DFT results

AuCuIn4 in P4/mmm, tetragonal, (110) plane strained biaxially by +0.5% by HSE06 => calculated E_gap 0.00 eV
SrCaMnSeO6 in I-4, tetragonal by r²SCAN (remark: not the ground state; doubtful: the gap is so narrow that the bands may be crossed or inverted) => calculated E_gap 0.09 eV
BaIn2Se4 in I422, tetragonal by DD-PBE0 => calculated E_gap 3.07 eV [observed: BaIn2Se4 (Fddd): band gap 2.62 eV (single crystal, 11 K, optical energy gap)]
Ba2IrPdO6 in Fm-3m by HSE06 (remark: not the ground state; doubtful) => calculated E_gap 1.30 eV
LuIr in P63/mmc, -1.2% uniaxial strain along [0001] by HSE12s => calculated E_gap 0.00 eV
YScIn2N4 in R3m by HSE06 => calculated E_gap 2.20 eV
Cu4Zn2Si2Se5S3 in P1, triclinic by HSE06 => calculated E_gap 2.09 eV
SrCuAgSnSSe3 in P1, triclinic by r²SCAN => calculated E_gap 0.63 eV